Computed values

Compound  Space group  Theory  Remark  Result  expt.
WSe2 (tungsten selenide)  P63/mmc, no. 194  HSE06+D3  -  calculated min. direct gap 2.12 eV; calculated band gap with SOC 1.13 eV; density 10.00 g/cc; decomposition energy ΔEd (compound minus competing phases) -637 meV/atom  smallest direct gap = 1.69 eV (as the energy of the A exciton, extrapolated to 0 K, by reflectance contrast spectroscopy, on a flake 20 nm thick), band gap = 1.2 eV (2H), density = 9 g/cm³ (hexagonal)
LaYAl2O6 (lanthanum yttrium aluminum oxide)  Pmn21, no. 31  hybrid DFT (HSE06)  -  calculated min. direct gap 6.37 eV; density 5.95 g/cc; decomposition energy ΔEd (compound minus competing phases) 28 meV/atom  -
BeSi2CN2  I-4m2, no. 119  hybrid DFT (HSE06)  -  calculated min. direct gap 3.69 eV; density 3.27 g/cc; decomposition energy ΔEd (compound minus competing phases) 52 meV/atom  -
WO3 (tungsten oxide)  P31m, no. 157  hybrid DFT (HSE06)  -  calculated min. direct gap 4.29 eV  WO3 (P21/c): smallest direct gap = 3.5 eV (direct optical gap, photoelectrochemical)
NdOs3IrSb12 (neodymium osmium iridium antimonide)  R-3, no. 148  hybrid DFT (HSE06)  4f levels left out  calculated min. direct gap 1.11 eV  -
BaPdF4 (barium palladium fluoride)  I4/mcm, no. 140  hybrid DFT (HSE06)  -  calculated min. direct gap 3.79 eV; calculated band gap with SOC 3.76 eV  -
Mg4Al2Te7 (magnesium aluminum telluride)  C2, no. 5  r²SCANh  -  calculated min. direct gap 3.20 eV; density 4.01 g/cc  -
Tl2ZnSnTe4 (thallium zinc tin telluride)  I-42m, no. 121  hybrid DFT (HSE06)  -  calculated min. direct gap 0.85 eV; calculated band gap with SOC 0.68 eV  -
LiNbO3 (lithium niobium oxide)  P31c, no. 159  hybrid DFT (HSE06)  -  calculated min. direct gap 4.64 eV; density 4.66 g/cc  LiNbO3 (R3c): smallest direct gap = 4.0 eV (single crystal, 298 K, direct transition); LiNbO3 (trigonal, R3c): density = 4.64 g/cm³ (X-ray density)
LiLuZnP2 (lithium lutetium zinc phosphide)  P3m1, no. 156  hybrid DFT (HSE06)  -  calculated min. direct gap 2.37 eV; density 5.72 g/cc; decomposition energy ΔEd (compound minus competing phases) 36 meV/atom  -
CuInHfS3 (copper indium hafnium sulfide)  Cmcm, no. 63  hybrid DFT (HSE06)  -  calculated min. direct gap 1.50 eV  -
LiLa2VO6 (lithium lanthanum vanadium oxide)  C2, no. 5  hybrid DFT (HSE06)  -  calculated min. direct gap 4.89 eV  -
ordered Ge0.125Si0.875C  P-3m1, no. 164  DFT (r2SCAN)  -  calculated min. direct gap 2.48 eV  -
RbPrSe4  I4/mcm  hybrid DFT (HSE06)  4f levels left out  calculated min. direct gap 2.11 eV  -
K2CdSnTe4  I-4  DFT (r2SCAN)  -  calculated min. direct gap 1.53 eV  -
CdSn2I6 (cadmium tin iodide)  C2/m, no. 12  hybrid DFT (HSE06)  -  calculated min. direct gap 2.95 eV  -
Hf3O2S4  Pnnm  r²SCAN+rVV10  -  calculated min. direct gap 1.82 eV  -
pyrochlore La2Hf2O7  Fd-3m, no. 227  hybrid DFT (HSE06)  -  calculated min. direct gap 5.98 eV  -
Zn2AuInTe4  I-42m  hybrid DFT (HSE06)  -  calculated min. direct gap 1.01 eV  -
Ba3Sb2O8  R-3m, no. 166  DFT (r2SCAN)  -  calculated min. direct gap 3.63 eV  -
ordered CdSn0.25Ge0.5Si0.25As2  P1, no. 1  hybrid DFT (HSE06)  -  calculated min. direct gap 0.69 eV  -
SiPF7  P1  hybrid DFT (HSE06)  -  calculated min. direct gap 7.77 eV  -
CuZr2N3  R-3m  hybrid DFT (HSE06)  -  calculated min. direct gap 2.55 eV  -
LiGa2Al3O8 (lithium gallium aluminum oxide)  P4332, no. 212  hybrid DFT (HSE06)  -  calculated min. direct gap 5.95 eV; calculated band gap with SOC 5.92 eV  -